Simulation summary

Bi<sub>2</sub>TeSe<sub>6</sub> in C2 by r2SCAN+rVV10 -> volume 28.3 A^3/atom
Au<sub>2</sub>RuO<sub>5</sub> in Pmma by r2SCAN meta-GGA -> net magnetization 0.00 Bohr magnetons per atom
LaTi3O6 in P63/mcm by r2SCAN+U -> calculated density 4.80 g/cm3, E<sub>compound</sub> − E<sub>competing</sub> phases 181 meV per atom
In<sub>2</sub>S in P6<sub>3</sub>/mmc, (0001) face by r2SCAN+rVV10 -> surface energy σ 0.27 J m⁻²
CuAsS in Imm2 by r2SCAN meta-GGA -> volume 19.3 A^3/atom [experimental value: CuAsS (Pnma): volume = 19.37 Å³/atom (diffraction)]
CaCuMn<sub>2</sub>Tc<sub>4</sub>O<sub>12</sub> in Immm by r2SCAN+U -> highest magnetic moment on any atom 4.15 μ_B, magnetization 0.00 T, energy gain of the FM state over the most stable alternative spin configuration -131 meV per magnetic atom
Li2Fe2Ru2O9 in Pbcn by r2SCAN meta-GGA -> formation enthalpy -1.52 eV/atom
Li<sub>3</sub>La<sub>2</sub>V<sub>4</sub>O<sub>12</sub> in Cmmm by r2SCAN meta-GGA -> highest magnetic moment on any atom 0.91 μ_B, magnetization 0.00 T, absolute DOS spin polarization at E<sub>F</sub> 0.00 %, energy gain of the FM state over the most stable alternative spin configuration -32 meV per magnetic atom
YMn3AlGe in P-6m2 by r2SCAN meta-GGA -> net magnetization 0.00 Bohr magnetons per atom
Pt3GeSe5 in P-1 by r2SCAN+rVV10 -> calculated VBM–CBM gap 0.00 eV
CrHfF6 in I4/mmm by r2SCAN meta-GGA -> volume 17.2 A^3/atom
Mn<sub>3</sub>Be in Pm-3n by r2SCAN meta-GGA -> calculated density 6.02 g/cm3, E<sub>compound</sub> − E<sub>competing</sub> phases 156 meV per atom, cohesive energy per atom 3.31 eV/atom, DOS at the Fermi level 0.58 per eV per atom
Ba<sub>5</sub>SrAuScHf<sub>2</sub>Ti<sub>2</sub>O<sub>18</sub> in Imm2 by r2SCAN meta-GGA -> volume 13.6 A^3/atom
V<sub>2</sub>Au<sub>3</sub>P<sub>3</sub> in C2/m by r2SCAN+rVV10 (remark: the magnetic order is undecided) -> highest magnetic moment on any atom 1.10 μ_B, magnetization 0.02 T, absolute DOS spin polarization at E<sub>F</sub> 8 %, energy gain of the FM state over the most stable alternative spin configuration 0.0 meV per magnetic atom
MnOCl in P2<sub>1</sub>/m by r2SCAN+rVV10 -> formation enthalpy -1.82 eV/atom
CaPt<sub>3</sub>P<sub>2</sub>F<sub>2</sub> in C2/m by r2SCAN meta-GGA -> volume 16.0 A^3/atom
Y<sub>2</sub>BeSi<sub>2</sub> in Amm2 by r2SCAN meta-GGA -> volume 19.3 A^3/atom
VCr2CoAs3 in P-3m1 by r2SCAN+rVV10 -> calculated density 6.90 g/cm3, E<sub>compound</sub> − E<sub>competing</sub> phases 150 meV per atom, cohesive energy per atom 4.08 eV/atom, DOS at the Fermi level 0.43 per eV per atom
NiIn2 in Fm-3m by r2SCAN meta-GGA -> calculated density 8.18 g/cm3, E<sub>compound</sub> − E<sub>competing</sub> phases 11 meV per atom, cohesive energy per atom 3.34 eV/atom, DOS at the Fermi level 0.43 per eV per atom
Rh<sub>2</sub>OS<sub>2</sub> in R-3m by r2SCAN+rVV10 -> calculated density 6.50 g/cm3, E<sub>compound</sub> − E<sub>competing</sub> phases 108 meV per atom, cohesive energy per atom 4.78 eV/atom
Co3Ni6Pd2H5 in P-3m1, (10-12) surface by r2SCAN meta-GGA -> electron work function 4.74 eV
Cs<sub>3</sub>Er<sub>2</sub>Br<sub>3</sub>Cl<sub>6</sub> in P-3m1 by HSE06 under pressure (with r2SCAN+rVV10's cells and pressures) (remark: 4f levels left out) -> volume deformation potential a<sub>V</sub> of the smallest direct HSE06 gap 1.01 eV
Fe<sub>2</sub>PdSn in P2<sub>1</sub>/m by r2SCAN meta-GGA (remark: the magnetic order is undecided) -> net magnetization 1.35 Bohr magnetons per atom
PbHf<sub>3</sub>O<sub>8</sub> in P-42m, (001) face by r2SCAN meta-GGA -> surface energy σ 1.17 J m⁻²
Bi<sub>2</sub>FeO<sub>6</sub> in P-3 by r2SCAN+U -> net magnetization 0.00 Bohr magnetons per atom
BaVSe4 in P1 by r2SCAN meta-GGA (remark: the magnetic order is undecided) -> highest magnetic moment on any atom 1.31 μ_B, magnetization 0.00 T
PdAu in I41/amd, (111) surface by r2SCAN meta-GGA -> surface energy σ 1.42 J m⁻²
Mn2Co in I4/mmm by r2SCAN meta-GGA -> highest magnetic moment on any atom 3.40 μ_B, magnetization 0.00 T, absolute DOS spin polarization at E<sub>F</sub> 0.00 %, energy gain of the FM state over the most stable alternative spin configuration -182.9 meV per magnetic atom
MnFe<sub>2</sub>O<sub>4</sub> in Imma by r2SCAN+U -> net magnetization 0.71 Bohr magnetons per atom [experimental value: MnFe2O4 (Fd-3m): saturation moment per atom = 0.71 μB]
MgReN<sub>3</sub> in P2<sub>1</sub> by r2SCAN meta-GGA -> volume 17.7 A^3/atom
ReBr<sub>2</sub>Cl<sub>2</sub> in P2/m by HSE06+D3 -> net magnetization 0.00 Bohr magnetons per atom
LiCaFeN<sub>2</sub> in P3m1 by HSE06 hybrid DFT -> calculated VBM–CBM gap 2.13 eV